First-principles data

VS in Pnma, #62, applied [001]–[100] shear of +1.5% by PET-OMAD-S (machine-learned potential) (remark: without LO-TO splitting) => top zone-centre optical mode 408 cm⁻¹
KTaO3 in Pm-3m, -2% uniaxial strain along [111] by PET-OMAD-S (machine-learned potential) (remark: without LO-TO splitting) => top zone-centre optical mode 544 cm⁻¹ [experimental value: unstrained KTaO3 (Pm-3m): highest zone-centre phonon 543 cm⁻¹ (powder, 300 K, infrared reflectivity)]
SrNiO3 in P6_3mc, #186 by PBEsol+U (remark: without LO-TO splitting) => top zone-centre optical mode 665 cm⁻¹
W2V2CN3 in Pm, #6 by PBEsol (remark: without LO-TO splitting) => top zone-centre optical mode 702 cm⁻¹
Cs2SrCdCl6 in Fm-3m, #225, (110) in-plane biaxial strain of +1.6% by r²SCAN (remark: without LO-TO splitting) => top zone-centre optical mode 276 cm⁻¹
SbNbO4 in Cmc2_1, #36, (001) in-plane biaxial strain of +0.8% by PET-MAD-S 1.6+D3(BJ) (machine-learned potential) (remark: without LO-TO splitting) => top zone-centre optical mode 862 cm⁻¹
Pb6SSe5 in C2/m, #12, (100) in-plane biaxial strain of -1% by r²SCAN (remark: without LO-TO splitting) => top zone-centre optical mode 169 cm⁻¹
Y2ZnGeN4 in I-4, #82, in the Sc2ZnGeN4 lattice by PET-OMAD-S (machine-learned potential) (remark: without LO-TO splitting) => top zone-centre optical mode 771 cm⁻¹
AuPd2Zn in P4/mmm, #123 by PET-OMAD-S (machine-learned potential) (remark: without LO-TO splitting) => top zone-centre optical mode 208 cm⁻¹
BaO4 in P2/m by r²SCAN+D3(BJ) (remark: without LO-TO splitting) => top zone-centre optical mode 1213 cm⁻¹
In3Al2P3As2 in R3m, #160, under 1.5 GPa pressure by GFN1-xTB (tight binding) (remark: without LO-TO splitting) => top zone-centre optical mode 412 cm⁻¹
CsKPdO2 in C2/m, #12 by r²SCAN (remark: without LO-TO splitting) => top zone-centre optical mode 511 cm⁻¹
ZrSnS4 in I-4 by PBEsol (remark: without LO-TO splitting) => top zone-centre optical mode 369 cm⁻¹
WRuCoPt in Pmmm, #47 by r²SCAN (remark: without LO-TO splitting) => top zone-centre optical mode 226 cm⁻¹
YPd2ZnGa2 in P-3m1, #164 by PET-OMat-S (machine-learned potential) (remark: without LO-TO splitting) => top zone-centre optical mode 200 cm⁻¹
Mg3Hf2TiIr3Ga3 in Imm2, #44, +3.6% biaxial strain in (001), no Poisson relaxation by r²SCAN (remark: without LO-TO splitting) => top zone-centre optical mode 332 cm⁻¹
YScAg4 in C2/m, +1% biaxial strain in the (010) plane by PBEsol (remark: without LO-TO splitting) => top zone-centre optical mode 221 cm⁻¹
Sn3SeS5 in R3, -2.25% uniaxial strain along [11-20], other dimensions held by HSE06+D3(BJ) (remark: without LO-TO splitting) => top zone-centre optical mode 355 cm⁻¹
HfZrCSe in P-6m2 by PET-OMAD-S (machine-learned potential) (remark: without LO-TO splitting) => top zone-centre optical mode 568 cm⁻¹
WAl2Cu in P4/mmm, #123 by EAM (force field) (remark: doubtful: it relaxed to a cell whose proportions differ from the given one's by over 8%; without LO-TO splitting) => top zone-centre optical mode 272 cm⁻¹
Ba2Ag2Al in Immm, #71 by PBEsol (remark: without LO-TO splitting) => top zone-centre optical mode 217 cm⁻¹
AuCa in Cmcm by r²SCAN (remark: without LO-TO splitting) => top zone-centre optical mode 197 cm⁻¹
Ga4Sb3P in P-43m, -4.5% uniaxial strain along [111] by CHGNet 0.3.0 (machine-learned potential) (remark: without LO-TO splitting) => top zone-centre optical mode 258 cm⁻¹
ScTi2N in Cmmm by PBEsol (remark: without LO-TO splitting) => top zone-centre optical mode 624 cm⁻¹